DFT results

According to r2SCAN+U, BaMoO3 [P4/mmm] has a current spin polarization along the optimal direction of 0.0 %, a maximum altermagnetic spin splitting of 0.00 eV, an average altermagnetic (AM) splitting of opposite-spin bands of 0.000 eV and a stabilization energy of the best altermagnetic state over the best non-altermagnetic state of -96.8 meV per magnetic atom.
At the r2SCAN level, Li2Fe3Ni9SiP6 [P-6] shows a density ρ of 6.25 g/cc, an energy above the convex hull of competing phases of -18 meV/atom, a cohesive energy of 4.59 eV per atom and a DOS at E_F of 0.47 per eV per atom.
According to PBE, KNi2Te3 [R-3m] has a density ρ of 5.21 g/cc, an energy above the convex hull of competing phases of 28 meV/atom and a cohesive energy of 3.32 eV per atom.
According to HSEsol, elpasolite Cs2AgSbCl6 has a calculated E_g^dir of 3.18 eV, a calculated E_g^SOC of 2.01 eV, a density ρ of 3.96 g/cc and an energy above the convex hull of competing phases of -5 meV/atom.
According to DD-r2SCANH with spin-orbit coupling, elpasolite Cs2NaBiF6 has a lowest direct band-to-band transition energy minus band gap in DD-r2SCANH of 0.40 eV.
At the r2SCAN level, Na2LiPO4 [Pc] shows an electronic contribution to the dielectric constant from r2SCAN of 2.27.
According to the RPA on formation and cohesion (on PBEsol's orbitals), ScPt2Al [P63/mmc] has a RPA formation energy of -1.17 eV per atom.
According to r2SCAN, NaLiCrO4 [Cmcm] has a total magnetic moment per atom of 0.00 μB per atom.
At the PBEsol+DMFT at 600 K, paramagnetic level, BeCoF4 [I-4] (double counting: following, kelvin: 600) shows a paramagnetic bandgap E_g calculated with DMFT of 7.1 eV, a largest long-lived local moment along one axis in paramagnetic DMFT of 2.9 μB and a max. local √⟨m_z²⟩ (DMFT) of 2.95 μB.
At the PBE level, ErIr2B2 [Fddd] shows a density ρ of 13.06 g/cc, an energy above the convex hull of competing phases of -37 meV/atom and a DOS at E_F of 0.44 per eV per atom.
At the PBE level, LiNi2Ga [I4/mmm] shows a bulk modulus of 122 GPa.
At the r2SCAN level, AgCo3CrS5 [R3m] shows a maximum atomic magnetic moment μ_max of 2.74 μB, a μ_0M_s of 0.00 T and an energy of the lowest non-ferromagnetic order relative to the ferromagnetic state of -123 meV per magnetic atom.
According to r2SCAN, Ag2IrO2(AsO4) [C2/m] has an E_f of -0.75 eV per atom.
According to r2SCANh, KAlS2 [I-42d] has a total magnetic moment per atom of 0.00 μB per atom.
At the r2SCAN+rVV10 level, (H3O)F [Pnma] shows a density ρ of 1.74 g/cc, an energy above the convex hull of competing phases of -18 meV/atom and a cohesive energy of 3.51 eV per atom.
According to r2SCAN+rVV10, AgBiTe2 [P4/mmm] has an E_f of -0.08 eV per atom.
According to r2SCAN, Lu2Ni3P4 [P-4m2] has a volume of 14.5 Å³/atom.
According to r2SCAN, CoMnO3(OH) [P21/m] has a bulk modulus of 216 GPa.
According to r2SCAN+rVV10, AcN [Pnma] has a total magnetic moment per atom of 0.00 μB per atom.
At the r2SCAN level, CrPS3 [P31m] shows a total magnetic moment per atom of 0.00 μB per atom.
At the r2SCAN level, AgAl3Te5 [Cc] (no spin) shows an E_f of -0.51 eV per atom.
At the r2SCAN level, W2ReCN2 [P4/mmm] shows a total magnetic moment per atom of 0.00 μB per atom.
At the PBE level, Y2GeI2 [R-3m] shows an E_f of -1.26 eV per atom.
According to PBE, V6GaSn [Pm-3] has an E_f of -0.10 eV per atom.
At the r2SCAN level, Cu3FeGeS5 [P1] shows a density ρ of 4.37 g/cc, an energy above the convex hull of competing phases of 18 meV/atom and a cohesive energy of 3.95 eV per atom.
At the r2SCANh level, Ba2Fe2O5 [C2] shows a maximum atomic magnetic moment μ_max of 3.57 μB, a μ_0M_s of 0.00 T and an energy of the lowest non-ferromagnetic order relative to the ferromagnetic state of -252 meV per magnetic atom. When BaFeO2.5 (monoclinic vacancy-ordered perovskite, P21/c) is measured, the ordered moment is 4.2 μB (for Fe, 300 K, neutron powder diffraction).
According to r2SCAN+U, double perovskite Ca2MnReO6 has an E_f of -2.59 eV per atom.
According to HSE06, Ge2AsTe2 [R-3m] has a calculated E_g of 0.00 eV.
At the PBE level, Fe2RhGe [F-43m] shows a total magnetic moment per atom of 1.26 μB per atom.
At the PBE level, OsBe2B2 [Pa-3] shows a volume of 8.9 Å³/atom.
At the r2SCAN level, Mn2RhAu2 [I4/mmm] shows a calculated E_g of 0.00 eV.
According to r2SCAN, CrCoSiP [P21] has a bulk modulus of 169 GPa.